Computed values

## SrTa4O11 in P6322, -1% uniaxial strain parallel to [1-100]
MACE-MPA-0 (machine-learned potential) results
V/N: 13.4 Å³ per atom
experiment: unstrained SrTa4O11 (P6322): volume = 13.05 Å³/atom (295 K, diffraction)